At the r2SCAN meta-GGA level, ZrPd2Cu (space group I4/mmm, no. 139) shows a resistivity times mean free path, ρλ (in the basal plane) of 14.10 10⁻¹⁶ Ω m² and a resistivity times mean free path, ρλ (along c) of 13.44 10⁻¹⁶ Ω m².

At the DFT (PBEsol) level, Cs3RbLi2P2 (space group Pm, no. 6) (uniaxially strained by +1.5% along [100]) (remark: doubtful) shows a static permittivity of 15.0.

According to HSE06 hybrid DFT, Ca4Mg2BiAsSb2 (space group Pm, no. 6) has a volume of 29.0 Å³/atom.

At the r2SCAN-L level, SrCaO4 (space group C2, no. 5) (-3% biaxial strain parallel to (001)) shows a calculated smallest direct gap of 3.462 eV.

According to r2SCAN meta-GGA, GaAl5N5P (space group P3m1) (+1% biaxial strain in the (0001) plane) has a volume of 11.9 Å³/atom.

In experiments on unstrained TeO3 (R-3c), the volume is 11.27 Å³/atom (diffraction). At the DFT (PBEsol) level, β-tellurium(VI) oxide (-2% biaxial strain parallel to (0001)) shows a volume of 11.4 Å³/atom.

At the DFT (PBEsol) level, In2Ga4N4SbAs (space group C2, no. 5) shows an energy of formation of -0.09 eV/atom.

At the DFT (PBEsol) level, Tl6MoO12 (space group R-3, no. 148) shows an elastic constant C13 of 105.9 GPa, an elastic constant C33 of 188.1 GPa, an elastic constant C44 of 44.35 GPa, a Poisson's ratio (Hill average) of 0.371, a longitudinal speed of sound in a polycrystal of 4.311 km/s and a transverse speed of sound in a polycrystal of 1.950 km/s.